Computed values

According to PET-OMAD-S (machine-learned potential), InPN2 [P3m1] has an E$_f$ of 0.21 eV/atom.
According to PBEsol+U, orthorhombic CdCoF$_4$ [No. 65] has a maximum site-projected spin moment of 2.718 Bohr magnetons.
At the DFT-PBE level, rhombohedral SrAl$_2$ZrO$_6$ [No. 155] (at 3 GPa) shows a calculated minimum direct band gap of 3.568 eV.
At the DFT-PBEsol level, trigonal AgCuSn$_2$ [No. 156] shows a density of states within about 0.4 eV of the Fermi energy of 0.335 states/eV per atom.
According to DFT-PBEsol, rhombohedral NbTaC$_2$ [No. 166] has an atomic volume of 11.0 Å^3/atom.
At the DFT-r2SCAN level, calcite-type FeCO$_3$ (+1.5% uniaxial strain along [1-100]) shows an atomic volume of 9.6 Å^3/atom. As measured, unstrained FeCO3 (R-3c) has a volume of 9.75 Å³/atom (diffraction).
According to rigid-ion Morse (force field), trigonal Mg$_3$Zn$_5$O$_8$ [No. 156] (+2% biaxial strain in the (11-20) plane) has an E$_{strain}$ of 4.522 meV/atom and an average in-plane normal stress (+ tensile, − compressive) of 3.220 GPa.
According to DFT-PBE, monoclinic ZnY$_6$SiN$_8$ [No. 6] has an effective mass of electrons of 0.40 m_0.
At the WC level, trigonal Hf$_2$TiN$_3$ [No. 164] (-3% biaxial strain in the (0001) plane) shows a density of states within about 0.2 eV of the Fermi energy of 0.323 states/eV per atom.
At the DFT-PBE level, monoclinic NbVN$_2$ [No. 8] shows an atomic volume of 9.8 Å^3/atom.
According to SevenNet-l3i5 (machine-learned potential), NaLiFe2F6 [Amm2] (+0.5% uniaxial strain along [100]) (remark: doubtful: it relaxed to a cell whose proportions differ from the given one's by over 8%) has an atomic volume of 12.0 Å^3/atom.
According to PBE+U, monoclinic KMnFeF$_6$ [No. 15] has a magnetization M of 0.00 μB/atom.